Compound & Space group & Functional & Calculated electronic band gap [eV] & observed \\
\hline
CdZn4Cl10 & P42/n & r2SCAN+rVV10 & 4.17 & - \\
TaNbW2S8 & Pmm2 & r2SCAN+rVV10 & 0.00 & - \\
Tl$_2$Cu$_2$SiO$_4$ & C2/c, No. 15 & HSE06 hybrid DFT & 2.76 & - \\
ThCr2Si2-type LaCo$_2$Si$_2$ & - & DFT (PBE) & 0.00 & - \\
Cs2ICl & R-3m & r2SCAN+rVV10 & 4.95 & - \\
SrPd$_3$O$_4$ & Pm$\bar{3}$n, No. 223 & r2SCAN+rVV10 & 0.00 & band gap = 0.22 eV (cubic NaPt3O4-type, ceramic, transport measurements) \\
Co$_2$BeSi & Fm$\bar{3}$m, No. 225 & r2SCAN meta-GGA & 0.00 & - \\
Au$_3$PO$_4$ & C2/c, No. 15 & HSE06 hybrid DFT & 2.45 & - \\
alpha-BiAsO$_4$ & - & r2SCAN meta-GGA & 3.95 & - \\
schafarzikite-type ZnSb$_2$O$_4$ & - & HSE06 hybrid DFT & 3.57 & - \\
BeGa$_2$I$_4$ & P2$_1$, No. 4 & HSE06 hybrid DFT & 2.97 & - \\
TaOCl$_2$ & C2/m, No. 12 & HSE06+D3 & 1.82 & - \\